Simulation summary

crystal & space group & case & experimental value & method & remark & result \\
\hline
La$_{2}$LuAlS$_{6}$ & #146 & - & - & DFT-PBEsol & - & elastic tensor component C$_{13}$ 42.85 GPa; elastic tensor component C$_{33}$ 47.15 GPa; elastic tensor component C$_{44}$ 28.82 GPa; Poisson's ratio (Hill) 0.318; polycrystalline P-wave velocity 4.231 km/s; transverse wave speed c$_{T}$ in a polycrystalline solid 2.185 km/s \\
Y$_{2}$NS & #194 & - & - & DFT-PBEsol & - & ρ(300 K) 26.3 μΩ cm \\
NiAu$_{3}$In$_{2}$ & #164 & - & - & DFT-PBEsol & - & lowest optical phonon frequency at Γ (imaginary shown as negative) 19.39 1/cm \\
CrGa & #198 & - & CrGa (R-3m): volume = 13.78 Å³/atom (diffraction) & PET-OMat-S (machine-learned potential) & not the ground state & average volume per atom 14.3 Å³/atom \\
niobium diarsenide (NbAs$_{2}$) & #12 & +1.5% isotropic strain within the (001) plane & - & DFT-PBEsol & - & strain energy 7.269 meV atom⁻¹; mean in-plane stress σ$_{∥}$ (positive = tensile) 4.199 GPa \\
CdNiC$_{2}$O$_{6}$ & #148 & -2% isotropic strain within the (0001) plane & - & DFT-r2SCAN & - & magnetic moment per atom 0.20 Bohr magnetons per atom \\
ZrIr$_{2}$Zn & #123 & -1.5% isotropic strain within the (110) plane & - & r2SCAN+SOC & - & mean density of states in a window of roughly ±0.2 eV centred on E$_{F}$ 0.208 states/eV per atom; average v$_{F}$ 5.376 10⁵ m/s; strain energy 9.159 meV atom⁻¹; mean in-plane stress σ$_{∥}$ (positive = tensile) -6.327 GPa \\
Ga$_{2}$AlP$_{2}$As & #164 & - & - & DFT-HSE06 & - & compression modulus 98 GPa \\
ordered Mg$_{0.2}$Cd$_{0.4}$Zn$_{0.4}$S & #160 & - & - & DFT-r2SCAN & - & average volume per atom 22.4 Å³/atom \\
SmYO$_{2}$Br$_{2}$ & #74 & -1% isotropic strain within the (001) plane & - & rVV10 & - & cell length a 5.479 Å; unit cell dimension b 5.507 Å; length of lattice vector c 16.53 Å; crystallographic density D$_{x}$ 5.740 g cm⁻³; mean nearest-neighbour distance 2.565 Å; minimum first-shell coordination distance d$_{min}$ of Sm 2.311 Å \\
SrBi$_{2}$S$_{4}$ & #166 & - & - & r2SCAN+rVV10 & - & lowest optical phonon frequency at Γ (imaginary shown as negative) 29.56 1/cm \\
CuAlSnSe4 & I-4 & - & CuAlSnSe4 (tetragonal): band gap = 1.9 eV & DFT-HSE06 & - & calculated electronic band gap 1.80 eV \\
Ba$_{2}$MgS$_{2}$Cl$_{2}$ & #139 & - & - & DFT-PBEsol & - & harmonic average of the effective mass of holes over crystal directions 0.790 m0; Voigt–Reuss–Hill shear modulus 19.17 GPa; modulus of elasticity (Hill average) 49.90 GPa; elastic tensor component C$_{11}$ 81.88 GPa; elastic tensor component C$_{12}$ 20.19 GPa; elastic tensor component C$_{13}$ 24.40 GPa \\
MnFe$_{3}$Ag$_{2}$Al$_{6}$ & #107 & - & - & DFT-r2SCAN & doubtful & mixing energy relative to Fe$_{2}$AgAl$_{3}$ and Mn$_{2}$AgAl$_{3}$ in the P4/mmm structure -42.66 meV atom⁻¹; Poisson's ratio (Hill) 0.243; polycrystalline P-wave velocity 5.973 km/s; transverse wave speed c$_{T}$ in a polycrystalline solid 3.481 km/s; Debye temperature from elastic constants 479.3 K \\
In4GeSb2S & I-42m & - & - & DFT-PBEsol & - & compression modulus 45 GPa \\
CoAl2 & Cmcm & - & - & DFT-PBEsol & - & mean density of states in a window of roughly ±0.2 eV centred on E$_{F}$ 0.457 states/eV per atom; Voigt–Reuss–Hill shear modulus 65.48 GPa; modulus of elasticity (Hill average) 171.4 GPa; direction-averaged ω$_{p}$ 4.312 eV; (ρλ)_avg over directions 13.06 10⁻¹⁶ Ω m²; Poisson's ratio (Hill) 0.309 \\